Computed values

According to revPBE+D3, spinel CuRh2S4 (space group Fd-3m) has a lattice parameter a of 9.696 angstrom. In experiments on it, a = 9.72 Å (spinel).

At the revPBE level, 2H-WSe2 (remark: it relaxed far from the starting structure) shows a lattice parameter a of 3.340 angstrom and a lattice parameter c of 19.239 angstrom. When it is measured, a = 3.286 Å (2H).

At the DFT-PBE level, L12 Cu3Au (space group Pm-3m) shows a lattice parameter a of 3.780 angstrom. Measurements on Cu3Au (Pm-3m) find a = 3.75 Å (L1_2).

According to SCAN, Tl2CdSnSe4 (space group I-42m) has a lattice parameter a of 8.129 angstrom and a lattice parameter c of 6.908 angstrom. When Tl2CdSnSe4 (I-42m) is measured, a = 8.049, c = 6.857 Å (polycrystal, powder X-ray diffraction).

At the SCAN level, karrooite (MgTi2O5) shows a lattice parameter a of 3.723 angstrom, a lattice parameter b of 9.695 angstrom and a lattice parameter c of 9.983 angstrom. As measured, it has a = 3.745, b = 9.749, c = 9.991 Å (powder XRD, on the paper's own axes).

According to AM05, cubic AlP has a lattice parameter a of 5.479 angstrom. When it is measured, a = 5.47 Å (zincblende, 298 K).

At the MS2 level, Sm2O3 (space group C2/m) shows a lattice parameter a of 14.151 angstrom, a lattice parameter b of 3.599 angstrom, a lattice parameter c of 8.809 angstrom and a β of 100.06 deg. Experimentally, it has a = 14.16, b = 3.621, c = 8.84 Å (powder X-ray diffraction, on the paper's own axes).

At the DFT-PBE level, Bi4GeTe7 (space group P-3m1) shows a lattice parameter a of 4.410 angstrom and a lattice parameter c of 24.923 angstrom. In experiments on it, a = 4.36 Å (GeSb4Te7 type, trigonal).

According to RPBE, V5Ge3 (space group I4/mcm) has a lattice parameter a of 9.643 angstrom and a lattice parameter c of 4.882 angstrom. Experimentally, it has a = 9.55, c = 4.83 Å (W5Si3 type).

According to revPBE+D3, Cs2SO4 (space group Pnma) has a lattice parameter a of 8.425 angstrom, a lattice parameter b of 6.352 angstrom and a lattice parameter c of 11.162 angstrom. Measurements on it find a = 6.26 Å (oP28, on the paper's own axes).

At the DFT (LDA) level, Ca3Fe2Si3O12 (space group Ia-3d) shows a lattice parameter a of 11.904 angstrom. As measured, it has a = 12.048 Å (andradite).

At the BLYP level, α-TeO2 (space group P41212) shows a lattice parameter a of 5.152 angstrom and a lattice parameter c of 7.812 angstrom. As measured, it has a = 4.811, c = 7.613 Å (powder X-ray diffraction).

At the AM05 level, PbCu2O2 (space group C2/c) shows a lattice parameter a of 8.107 angstrom, a lattice parameter b of 8.249 angstrom, a lattice parameter c of 6.040 angstrom and a β of 132.73 deg. When it is measured, a = 8.223, b = 8.289, c = 6.015 Å (diffraction, on the paper's own axes).

At the SCAN level, CsErZnSe3 (space group Cmcm) shows a lattice parameter a of 4.108 angstrom, a lattice parameter b of 16.025 angstrom and a lattice parameter c of 10.826 angstrom. In the lab, CsErZnSe3 (Cmcm) shows a = 4.117, b = 15.816, c = 10.857 Å (153 K, diffraction, on the paper's own axes).

At the DFT-r2SCAN level, Ti2AlC MAX phase shows a lattice parameter a of 3.055 angstrom and a lattice parameter c of 13.717 angstrom. Experimentally, it has a = 3.04, c = 13.6 Å (MAX phase).

According to optB88-vdW, Na2CdGe2S6 (space group Cc) has a lattice parameter a of 7.271 angstrom, a lattice parameter b of 12.721 angstrom, a lattice parameter c of 11.672 angstrom and a β of 98.34 deg.

At the HSEsol level, CaC2-type LuC2 shows a lattice parameter a of 3.537 angstrom and a lattice parameter c of 5.995 angstrom. In the lab, LuC2 (I4/mmm) shows a = 3.563, c = 5.964 Å (diffraction).

According to r²SCANh, orthorhombic Sb2Se3 (space group Pnma) has a lattice parameter a of 12.423 angstrom, a lattice parameter b of 3.984 angstrom and a lattice parameter c of 11.869 angstrom. Experiment gives Sb2Se3 (Pnma) a = 11.68 Å (300 K, on the paper's own axes).

At the optB88-vdW level, grossular (Ca3Al2Si3O12) shows a lattice parameter a of 11.901 angstrom. Measurements on it find a = 11.847 Å (293 K, diffraction).

At the DFT (LDA) level, NdN (space group Fm-3m) shows a lattice parameter a of 5.073 angstrom. When it is measured, a = 5.161 Å (diffraction).

At the vdW-DF2 level, C15 YbAl2 shows a lattice parameter a of 7.960 angstrom. Measurements on YbAl2 (Fd-3m) find a = 7.884 Å (powder XRD).

At the revTPSS level, Fe2(SeO3)3 (space group P63/m) shows a lattice parameter a of 8.026 angstrom and a lattice parameter c of 7.385 angstrom. When it is measured, a = 7.872, c = 7.326 Å (single crystal, single-crystal X-ray diffraction).

According to DFT-HSE06, Na2CdGe2Se6 (space group Cc) has a lattice parameter a of 7.765 angstrom, a lattice parameter b of 13.308 angstrom, a lattice parameter c of 12.260 angstrom and a β of 98.89 deg.

At the DFT-HSE06 level, PrPt (space group Pnma) shows a lattice parameter a of 7.371 angstrom, a lattice parameter b of 4.660 angstrom and a lattice parameter c of 5.735 angstrom.

According to rVV10, Ni2NbAl (space group Fm-3m) has a lattice parameter a of 6.022 angstrom. As measured, it has a = 5.97 Å.

According to MS2, Nb3Se5Cl7 (space group P21/m) has a lattice parameter a of 8.387 angstrom, a lattice parameter b of 12.674 angstrom, a lattice parameter c of 8.391 angstrom and a β of 110.27 deg.

According to DFT (LDA), NaMgF3 (space group Pnma) has a lattice parameter a of 5.403 angstrom, a lattice parameter b of 7.497 angstrom and a lattice parameter c of 5.230 angstrom. When it is measured, a = 5.487, b = 7.666, c = 5.361 Å (diffraction, on the paper's own axes).

At the revPBE+D3 level, orthorhombic LiInS2 shows a lattice parameter a of 6.844 angstrom, a lattice parameter b of 7.924 angstrom and a lattice parameter c of 6.445 angstrom. Experimentally, it has a = 6.874, b = 8.033, c = 6.462 Å (orthorhombic wurtzite-type (beta-NaFeO2 type), Pna21 setting, X-ray diffraction, on the paper's own axes).

At the SCAN level, NdGaO3 (space group Pnma) shows a lattice parameter a of 5.513 angstrom, a lattice parameter b of 7.715 angstrom and a lattice parameter c of 5.426 angstrom. In experiments on NdGaO3 (Pnma), a = 5.495, b = 7.687, c = 5.418 Å (diffraction, on the paper's own axes).

At the PBE+D3 level, Pd2Ga (space group Pnma) shows a lattice parameter a of 5.476 angstrom, a lattice parameter b of 4.062 angstrom and a lattice parameter c of 7.789 angstrom. When it is measured, a = 5.493, b = 4.064, c = 7.814 Å (diffraction, on the paper's own axes).

According to vdW-DF2, alpha-SeO2 has a lattice parameter a of 8.643 angstrom and a lattice parameter c of 5.311 angstrom. When it is measured, a = 8.362, c = 5.061 Å (286 K, diffraction).

At the r²SCANh level, HoIr (space group Pm-3m) shows a lattice parameter a of 3.382 angstrom. Measurements on HoIr (Pm-3m) find a = 3.383 Å (CsCl type).